* monoclinic Lu₂Si₂O₇ (space group P2₁/c, No. 14): r²SCAN+rVV10 volume 12 Å³ per atom [lab value: Lu2Si2O7 (C2/m): volume = 12.51 Å³/atom (293 K, diffraction)]
* monoclinic Ti₃Co (space group C2/m, No. 12): DFT (PBEsol) volume 14 Å³ per atom
* RhPdAs (space group P4/nmm): r²SCAN+D3(BJ)-ATM volume 15 Å³ per atom
* monoclinic Li₄Al₂GaBSe₈ (space group C2, No. 5): hybrid DFT (HSE06) volume 22 Å³ per atom
* ZrTiSn (space group P-62m): DFT (r2SCAN) volume 21 Å³ per atom
* hcp Co: DFT (PBEsol) volume 10 Å³ per atom [lab value: volume = 11.07 Å³/atom (diffraction)]
* tetragonal Hf₂CrSi₂ (space group P4/mbm, No. 127): SevenNet-0 (machine-learned potential) volume 16 Å³ per atom
* cubic HoOH (space group F-43m, No. 216): SevenNet-l3i5+D3(BJ) (machine-learned potential) volume 12 Å³ per atom
* VIr3 (space group Pm-3m): DFT (r2SCAN) volume 14 Å³ per atom [lab value: volume = 13.85 Å³/atom (diffraction)]
* Ge2Si (space group P-3m1): hybrid DFT (HSE06) volume 22 Å³ per atom
* Mg3Hf2TiPd6 (space group Cmmm): DFT (PBEsol) volume 17 Å³ per atom
* cubic MgLaYAl (space group F-43m, No. 216): DFT (PBEsol) volume 26 Å³ per atom